Simulation summary

With hybrid DFT (HSE06), we obtain for In2GaAlP4 (Cm) (-3.6% biaxial strain in the (100) plane) a computed lowest direct band-gap energy E_dir of 1.927 eV.
Calculations on Li3GaP2O8 (C2/m) with hybrid DFT (HSE06) yield a computed lowest direct band-gap energy E_dir of 6.556 eV.
Calculations on LiSr2AgP2 (P-6m2) with hybrid DFT (HSE06) yield a computed lowest direct band-gap energy E_dir of 1.470 eV and a mh* (harmonic average over directions) of 0.184 mₑ.
Calculations on Ga6PAs5 (P-4m2) (on the lattice of Al6PAs5) with DFT (PBEsol) yield a computed lowest direct band-gap energy E_dir of 0.548 eV.
With evGW0@PBEsol, we obtain for AlGeO3 (P-31m) a computed lowest direct band-gap energy E_dir of 6.210 eV.
With hybrid DFT (HSE06), we obtain for ordered GeS0.75Te0.25 (R3m) a computed lowest direct band-gap energy E_dir of 1.224 eV.
With MS-PBEl, we obtain for Ga3NP2 (Imm2) (+1.6% biaxial strain in the (001) plane) a computed lowest direct band-gap energy E_dir of 0.517 eV.
Calculations on alpha-cristobalite silica (+1% biaxial strain in the (110) plane) with BEEF-vdW yield a computed lowest direct band-gap energy E_dir of 5.539 eV. Experiment gives unstrained SiO2 (P42/mnm) an optical gap of 8.75 eV (single crystal, 290 K, optical absorption threshold).
With DSH, we obtain for HfZrSnS6 (R3) a computed lowest direct band-gap energy E_dir of 2.134 eV.
With hybrid DFT (HSE06), we obtain for ordered Ba0.25Ca0.75O (Cmmm) (on the lattice of BaSr3O4) a computed lowest direct band-gap energy E_dir of 4.491 eV.
With DD-r²SCANH, we obtain for cotunnite (lead chloride) (Pnma) (at 8 GPa) a computed lowest direct band-gap energy E_dir of 5.332 eV. As measured, PbCl2 (orthorhombic, Pnma) at ambient pressure has a band gap of 4.88 eV (298 K).
With evGW0@r²SCAN, we obtain for CdB2GeO6 (R-3) a computed lowest direct band-gap energy E_dir of 6.604 eV.
With CAM-B3LYP, we obtain for HgCd3SeTe3 (R3m) a computed lowest direct band-gap energy E_dir of 2.733 eV.
With B1WC, we obtain for YScIn2N4 (I-4m2) (+4.5% biaxial strain in the (001) plane, other dimensions held) a computed lowest direct band-gap energy E_dir of 1.931 eV.
Calculations on ordered MgS0.2Se0.8 (Immm) with r²SCANh+SOC yield a computed lowest direct band-gap energy E_dir of 3.004 eV.
Calculations on La2O3 (R-3c) with AM05 yield a computed lowest direct band-gap energy E_dir of 4.107 eV. In experiments on La2O3 (C-form, Ia-3), the optical gap is 5.6 eV (film, onset of strong absorption, UV absorption edge).